* IrPtGe2 (iridium platinum germanide) (P2_1/m): PET-MAD-S 1.6 (machine-learned potential) bulk modulus B 144 GPa
* GaAl2P2Sb (I-4m2): PET-OMat-S (machine-learned potential) bulk modulus B 66 GPa
* Zr-Ag compound Zr2Ag3 (I4/mmm): PBEsol bulk modulus B 117 GPa
* Pt2AgAuGa4 (Pm): SevenNet-l3i5 (machine-learned potential) bulk modulus B 94 GPa
* In2AgSbTe2 (I-4m2): PBEsol bulk modulus B 44 GPa
* W-Ir-Rh compound W2IrRh (P4/mmm): PET-OMat-S (machine-learned potential) bulk modulus B 307 GPa
* ordered Al0.125In0.625Ga0.25Te0.25Se0.75 (Pm): PET-MAD-S 1.6+D3(BJ) (machine-learned potential) bulk modulus B 29 GPa
* Zr4C2NO (Cmmm): PBEsol bulk modulus B 241 GPa
* Ag-Cu-Al compound Ag2Cu3Al (P2/m): MACE-MPA-0 (machine-learned potential) bulk modulus B 105 GPa
* Al3B3As4Sb2 (P3m1): PBEsol bulk modulus B 81 GPa
* ordered Ba0.5Ca0.5As (P-6m2): PBEsol bulk modulus B 43 GPa
* LaLu3Co2Sn5 (Cm): PET-OMat-S (machine-learned potential) bulk modulus B 72 GPa
* TiNi4Cu3 (I4/mmm): EAM (force field) bulk modulus B 134 GPa
* ordered Nb3Sn0.5Ge0.5C (Amm2): PET-OMat-S (machine-learned potential) bulk modulus B 179 GPa
* ordered Sc0.2In0.8N (Cm): PET-OMAD-S (machine-learned potential) bulk modulus B 133 GPa
* MgYRh4Sb2 (R-3m): PBEsol bulk modulus B 131 GPa
* V2Al2B (vanadium aluminum boride) (Amm2): PET-MAD-S 1.6 (machine-learned potential) bulk modulus B 130 GPa
* Fe-Pt-Pd-Ni compound FePtPdNi (I-4m2): PET-OMat-S (machine-learned potential) bulk modulus B 155 GPa
* Nb2Sn3Pb (Fdd2): r2SCAN bulk modulus B 100 GPa
* ordered Hg0.4Zn0.6Se0.4S0.2Te0.4 (Cm): PET-OMat-S (machine-learned potential) bulk modulus B 45 GPa
* Mg6Ca3SbP2As3 (P31m): PET-OMAD-S+D3(BJ) (machine-learned potential) bulk modulus B 55 GPa
* LaBiPbSnO6 (R3): r2SCAN bulk modulus B 85 GPa
* BaTlAs (barium thallium arsenide) (P3m1): PET-OMat-S (machine-learned potential) bulk modulus B 27 GPa
* P-AlTi3C: r2SCAN bulk modulus B 163 GPa; vs experiment: bulk modulus = 140.4 GPa (powder)
* Ca-Cu-Pd-Au compound Ca6CuPd2Au3 (Cmmm): PBEsol bulk modulus B 56 GPa
* vanadium(IV) oxide (C2/m): PBEsol bulk modulus B 159 GPa; vs experiment: VO2 (monoclinic M1, P21/c): bulk modulus = 194 GPa (single crystal, 300 K, single-crystal XRD equation of state)
* ordered Ba0.5Sr0.5WO4 (I-4): r2SCAN bulk modulus B 68 GPa
* W-Ru-Cu compound WRuCu2 (P4/mmm): HSE06 bulk modulus B 232 GPa
* WPd2Au2 (Cm): EAM (force field) bulk modulus B 160 GPa
* ordered Mg0.25Cd0.25Hg0.5Te0.375Se0.625 (I4mm): PET-OMat-S (machine-learned potential) bulk modulus B 48 GPa
* In4SiCS2 (I-42m): r2SCAN bulk modulus B 69 GPa
* Ca2LaInSe4 (calcium lanthanum indium selenide) (P2/m): PBEsol bulk modulus B 46 GPa